Computed values

In experiments on Cu0.2Au0.8 (alloy), the mean surface energy is 1.14 J/m² (1123 K).
Task: estimate the DFT-r2SCAN result for a (01-15)-oriented surface of rhombohedral CuAu4 (space group R-3m).
Answer: γ_surf 0.9 J m⁻²

Q: What does DFT-r2SCAN give for rhombohedral Ge2Ir4O3 (space group R-3m)?
A: The magnetic moment is 0.0 μ_B/atom.

Task: estimate the r2SCAN+D4 result for a (100)-oriented surface of orthorhombic BiCdO2Br (space group Amm2).
Answer: γ_surf 0.6 J m⁻²

Task: estimate the DFT-r2SCAN result for orthorhombic HgCdBe3Se5 (space group C222_1).
Answer: formation energy -0.7 eV atom⁻¹

When SrSO4 (Pnma) is measured, the volume is 12.79 Å³/atom (diffraction).
Q: What does HSEsol give for SrSO4 (space group Cmcm)?
A: The atomic volume is 14 A^3/atom.

Task: estimate the r2SCAN+rVV10 result for the V(I)^{×} defect in cubic Cs8PdI6 (space group Fm-3m) (I-rich conditions).
Answer: formation energy E_f 3.7 eV

Q: What does r2SCAN+rVV10 give for rhombohedral Bi7Te8Se2Cl2 (space group R-3m)?
A: The shear elastic modulus is 11 GPa and the Young's modulus of elasticity is 30 GPa.

Task: estimate the the study of a defect (r2SCAN+rVV10, along one configuration coordinate) result for the V(O) defect in orthorhombic InAlO3 (space group Pnma).
Answer: full width at half height of the defect luminescence band at 300 K 0.67 eV and defect electron-phonon coupling strength (Huang-Rhys S) 23.6